DFT results

When Sb₂B₃N₅ (space group I4̄m2, #119) is calculated with AM05 (remark: doubtful: it includes the strain energy of another functional's geometry), the ΔH_f is -0.1 eV atom⁻¹.
When W2TiSi2C5 (space group P3m1) is calculated with PBEsol (remark: doubtful: the average over energy may be far from the value at the Fermi level itself, and can even change the other way), the density of states N(E) averaged over approximately E_F ± 0.2 eV is 0.506 states/eV per atom.
When Mg₂TaN₃ (space group Cmce, #64) is calculated with r2SCAN (remark: doubtful), the directionally averaged hole effective mass (harmonic mean) is 1.278 m_e.
When Sr4PBiS (space group I4mm) (at 1 GPa) is calculated with PBEsol, the effective mass of electrons is 0.09 m_e.
When Cd2ZnWO6 (space group P21/c) (+1.5% shear strain between [001] and [010]) is calculated with PBEsol, the calculated smallest valence-to-conduction band gap at the same k-point is 2.328 eV.
When PdRu₆Sn₄ (space group P3m1, #156) is calculated with r2SCAN (remark: doubtful), the cell volume per atom is 17 Å³ per atom.
In experiments on unstrained Ba2SiO4 (Pnma), the volume is 15.84 Å³/atom (diffraction). We ran HSE06 on Ba₂SiO₄ (barium orthosilicate) (space group P2₁/m, #11) ((100) biaxial strain, ε = -1.2%) and found that its cell volume per atom is 18 Å³ per atom.
When CrMo₃C₂N₂ (space group P3m1, #156) is calculated with r2SCAN+rVV10, the cell volume per atom is 10 Å³ per atom.
We ran HSE06 on LaMoN₃ (space group P2₁/m, #11) ((001) biaxial strain, ε = -2%) and found that its longest La bond length in the first coordination shell is 2.514 Å.
We ran PET-MAD-S 1.6 (machine-learned potential) on RbLiSiF₆ (space group P312, #149) and found that its bulk elastic modulus is 34 GPa.
When Li₅PTe (space group P4/mmm, #123) is calculated with HSE06, the crystallographic density D_x is 2.714 g/cc, the mean nearest-neighbor separation is 2.663 Å, the lattice constant a is 4.279 Å, the length of lattice vector c is 6.457 Å and the avg. NN distance at the Te site (8 neighbors) is 2.705 Å.
When Hf₃NbSe₈ (space group P6̄m2, #187) is calculated with LDA, the density of states N(E) averaged over approximately E_F ± 0.4 eV is 0.463 states/eV per atom.
When Ti5Co7 (space group P-3m1) is calculated with PBEsol, the calculated band gap E_g is 0.0 eV.
When CuNi2InSb (space group P3m1) is calculated with r2SCAN, the crystallographic density D_x is 8.787 g/cc, the mean nearest-neighbor separation is 2.529 Å, the lattice constant a is 4.168 Å, the length of lattice vector c is 5.244 Å and the avg. NN distance at the Cu site (11 neighbors) is 2.753 Å.
We ran r2SCAN+D3(BJ) on Bi₇SbSe₁₂ (space group Pm, #6) and found that its effective mass of electrons is 0.41 m_e.
In the lab, unstrained As (R-3m) shows a volume of 21.53 Å³/atom (diffraction). We ran rev-vdW-DF2 on gray arsenic (space group R3̄m, #166) ((0001) biaxial strain, ε = +1.2%) and found that its cell volume per atom is 22 Å³ per atom.
When Ni₂Ag₂In₅Bi (space group P3m1, #156) (at 1 GPa) is calculated with r2SCAN, the volumetric change is -1.419 %.
We ran PBEsol+D3(BJ) on Cu₂HgPbS₂Se₂ (space group Fmm2, #42) and found that its density of states N(E) averaged over approximately E_F ± 0.2 eV is 0.278 states/eV per atom.
We ran mBEEF on BaCrS2 (space group P4/nmm) (spins parallel) and found that its largest single-site spin moment (m_max) is 3.706 μ_B.
We ran SevenNet-0 (machine-learned potential) on Pb4S2SeTe (space group R-3m) (R-3m order with 40% unlike pairs) and found that its cell volume per atom is 30 Å³ per atom.
We ran r2SCAN+D3(BJ) on HfZr₂S₃Se₃ (space group Cm, #8) ((001) biaxial strain, ε = +0.8%) and found that its cell volume per atom is 24 Å³ per atom.
We ran r2SCAN on Ba5SrTi4O14 (space group Amm2) (+1% uniaxial strain along [001], other dimensions held) and found that its strain energy is 0.650 meV/atom and its axial stress under uniaxial loading (tensile positive) is 1.909 GPa.
We ran PBEsol+U+SOC on BaMg₂Ag₄ (space group I4/mmm, #139) and found that its density of states N(E) averaged over approximately E_F ± 0.2 eV is 0.327 states/eV per atom.
When La3CuSnSe7 (space group P63) (+1% biaxial strain in the (0001) plane) is calculated with PBEsol, the calculated band gap E_g is 1.2 eV.
When Mn₂Ag₅Ga (space group P2/m, #10) is calculated with HSE06, the cell volume per atom is 17 Å³ per atom.
When LaRu₂GeSi (space group I4mm, #107) ((001) biaxial strain, ε = +2.25%) is calculated with WC, the calculated band gap E_g is 0.0 eV.
When Zr₄Ta₄SiGe₃ (space group Pm, #6) is calculated with BLYP, the density of states N(E) averaged over approximately E_F ± 0.4 eV is 0.560 states/eV per atom.
We ran MS-B86bl on Cs₂LiCrF₆ (space group P3̄m1, #164) and found that its cell volume per atom is 19 Å³ per atom.
We ran SG4 on Au₄AgSb (space group Cmmm, #65) and found that its ΔH_f is 0.0 eV atom⁻¹.
When BaCrSe₃ (space group Pm3̄m, #221) (at the lattice parameters of BaMoSe₃) is calculated with PBEsol, the mean nearest-neighbor separation is 2.696 Å and the avg. NN distance at the Cr site (6 neighbors) is 2.490 Å.
When CoPt₂Ni₉ (space group P4/mmm, #123) is calculated with EAM (force field) (remark: without LO-TO splitting), the maximum zone-center phonon frequency (no LO-TO splitting) is 305 cm⁻¹.
When MgCo₂Pb (space group P4/mmm, #123) is calculated with PBEsol+SOC, the calculated band gap E_g is 0.0 eV.